First-principles data

According to PET-OMat-S (machine-learned potential), TiVO4 (Pmn21, #31) has a V/N of 17 Å3/atom. According to DFT-r2SCAN, face-centered cubic platinum has a V/N of 15 Å3/atom. In experiments on it, the volume is 15.08 Å³/atom (diffraction). According to DFT-PBEsol, CuVOTe (P4/nmm, #129) (-1% equibiaxial strain in (001)) has a V/N of 15 Å3/atom. According to PET-OMAD-S (machine-learned potential), MgZn3O4 (I-42m) (-1.5% biaxial strain in the (001) plane) has a V/N of 12 Å3/atom. At the PET-OMat-S (machine-learned potential) level, In2Al2P3As (Pm) shows a V/N of 24 Å3/atom. At the DFT-PBE level, Cd2SSe (R-3m) shows a V/N of 23 Å3/atom. At the DFT-PBE level, Pd2Fe3 (R-3m, #166) shows a V/N of 14 Å3/atom. At the DFT (LDA) level, D022 titanium trialuminide shows a V/N of 15 Å3/atom. At the rigid-ion Morse (force field) level, ordered BaZr0.5Ti0.5O3 (Pmm2, #25) (external pressure of 3 GPa) (remark: doubtful) shows a V/N of 14 Å3/atom. At the GFN1-xTB (tight binding) level, rock-salt InN (Fm-3m) (started as rocksalt) shows a V/N of 14 Å3/atom. Measurements on InN (P63mc) find a volume of 15.39 Å³/atom (diffraction). According to GFN1-xTB (tight binding), titanium dioxide-II (Pbcn, #60) has a V/N of 9 Å3/atom. Experiment gives TiO2 (P42/mnm) a volume of 10.41 Å³/atom (diffraction). According to DFT-PBE, CaGa4O7 (C2/c, #15) (uniaxial [001] strain of -1%) has a V/N of 14 Å3/atom. Measurements on unstrained CaGa4O7 (C2/c) find a volume of 13.36 Å³/atom (diffraction). According to RPBE, hcp aluminum has a V/N of 17 Å3/atom. In experiments on Al (Fm-3m), the volume is 16.41 Å³/atom (diffraction). At the AM05 level, rutile hafnium oxide (P42/mnm, #136) shows a V/N of 12 Å3/atom. When HfO2 (P21/c) is measured, the volume is 11.53 Å³/atom (diffraction). At the DFT-PBEsol level, TaPtSi (F-43m, #216) shows a V/N of 18 Å3/atom. According to LAK, AlSb (F-43m) has a V/N of 31 Å3/atom. When it is measured, the volume is 28.86 Å³/atom (diffraction).